First-principles data

Formula; Symmetry; System; Method; Remark; Result; observed
ordered Ge₀.₂₅Si₀.₇₅(11-20) surface; R3m; 7.8 Å film with H-terminated surfaces; HSE06; -; electron affinity χ 3.23 eV; -
ordered Sn₀.₅Ge₀.₅O₂; Pnc2; neutral antisite tin on the germanium sublattice, 24-atom host supercell, chemical potentials taken from the elemental phases; PBEsol; -; defect formation enthalpy ΔH_f 0.12 eV; -
Sc₃BiO₆; R3; neutral vacancy on the scandium sublattice (site 2 of 3), 40-atom host supercell, chemical potentials taken from the elemental phases; PET-OMat-S+D3(BJ) (machine-learned potential); -; defect formation enthalpy ΔH_f 10.72 eV; -
1T-Li₂MnO₂(0001) surface; -; 10.5 Å slab; PBE; doubtful: it includes the strain energy of another functional's geometry; specific surface energy 0.40 J/m^2; -
wurtzite AlAs; P63mc; (10-10) surface, 14.0 Å film; PBE; -; specific surface energy 0.62 J/m^2; -
Li₂PdO₂; Immm; -; PBE; -; calculated direct gap E_g,dir 1.701 eV; -
BSbO₄(110) surface; I4₁/amd; 8.9 Å slab; r2SCAN+D3(BJ)-ATM; -; E_vac − E_VBM 8.50 eV; -
orthorhombic GeS; Pnma; sheet, 2 layers; rev-vdW-DF2; -; electron affinity χ 3.71 eV; GeS (Pnma): electron affinity 4.11 eV (photoemission ionisation energy minus band gap)
BaCd3O4; Pm-3m; -; MACE-MPA-0 (machine-learned potential); -; enthalpy of formation -1.35 eV per atom; -
GaP; I-4m2; under +2.4% of biaxial strain in the (001) plane; PBE; -; "a-axis lattice constant 3.985 Å; lattice constant c 5.395 Å"; -
ordered Ta₀.₅Nb₀.₅N(100) surface; Amm2; 7.4 Å slab; PBE; -; "⟨d_NN⟩ 2.144 Å; slab thickness d between the centres of the outermost atoms 5.750 Å; min. internuclear distance 2.044 Å"; -
delta3-molybdenum mononitride; -; selenium atom occupying a nitrogen lattice site (site 2 of 2), 12.5% Se doping; LDA (VWN); -; density of states N(E) averaged over approximately E_F ± 0.4 eV 0.428 states/eV per atom; -
FeCl₃ (iron(III) chloride); P312; 2D form, layer count 1; rev-vdW-DF2; -; total magnetic moment per atom 1.25 Bohr magnetons per atom; -
vacancy-ordered double perovskite cesium hexaiodostannate(111) surface; -; 13.3 Å slab; PBE; doubtful: it includes the strain energy of another functional's geometry; specific surface energy 0.04 J/m^2; -
TiSiO4; P321; -; MACE-MPA-0 (machine-learned potential); -; enthalpy of formation -3.05 eV per atom; -
LaTaO₄ (lanthanum tantalate); P2/c; -; BLYP; -; enthalpy of formation -3.56 eV per atom; -
ilmenite-type MnSnO3; R-3; neutral O vacancy, 40-atom cell; r2SCAN; -; "average outward relaxation of the first-neighbor shell around the defect 0.009 Å; displacement d_max of the most displaced host atom 0.264 Å"; -
Li₄Ag₄SO₃; Imm2; -; PBE; -; enthalpy of formation -0.90 eV per atom; -
ReSSe; P-3m1; 2D form, 3-layer-thick film; PBE+D3(BJ); doubtful; electron work function 4.13 eV; -
InGa₃Se₂S₂; P3m1; -; PBE+D3(BJ); -; "a-axis lattice constant 3.750 Å; lattice constant c 15.82 Å"; -
GeSb2Te4; R-3m; (10-11) surface, 7.3 Å film; PBEsol; -; "⟨d_NN⟩ 2.819 Å; slab thickness d between the centres of the outermost atoms 7.386 Å; min. internuclear distance 2.708 Å"; -
NbWS₃Te; P3m1; neutral interstitial copper, 24-atom simulation cell; PBE+D3(BJ); -; "cell spin magnetic moment 0.006 Bohr magnetons; highest spin moment of any atom 0.000 Bohr magnetons"; -
In₂GaSb₃; P3m1; -; PBE; -; enthalpy of formation -0.13 eV per atom; -
BiSbSeTe₂; R3m; 2D form, 3-layer-thick film; HSE06; -; calculated direct gap E_g,dir 0.296 eV; -